First-principles data

DFT (LDA) gives WC-type MoP (ε_[1-100] = +1.6%, uniaxial) a V/N of 14.1 Å³/atom. When unstrained MoP (P-6m2) is measured, the volume is 14.35 Å³/atom (diffraction). hybrid DFT (HSE06) predicts that Cs2NaGaCl6 (space group Fm-3m) has a calculated direct band gap of 4.257 eV. r2SCAN+rVV10 gives InSb (space group P4/nmm) (with the lattice vectors of InBi) (remark: doubtful) a DOS near E_F (about ±0.2 eV) of 0.300 states/eV per atom and an avg. Fermi velocity v_F of 4.657 10⁵ m/s. GFN1-xTB (tight binding) gives B3N2P (space group I-4m2) (+1.5% biaxial (110) strain at constant perpendicular cell length) a strain energy per atom of 7.173 meV atom⁻¹ and a mean in-plane stress σ_∥ (positive = tensile) of 9.528 GPa. DFT (r2SCAN) gives ordered Sc0.5Al0.5N (space group R-3m) (+3% isotropic strain within the (0001) plane) a V/N of 10.4 Å³/atom. r2SCAN+SOC gives ScPt5Si (space group P4/mmm) an E_form of -0.98 eV/atom. AM05 gives Hg2ZnSeTe2 (space group Imm2) a calculated energy gap of 0.00 eV. DFT (PBEsol) predicts that NaLi2Sb (space group Fm-3m) (remark: doubtful; without LO-TO splitting) has a highest phonon wavenumber at q = 0 (without LO–TO splitting) of 299 cm⁻¹.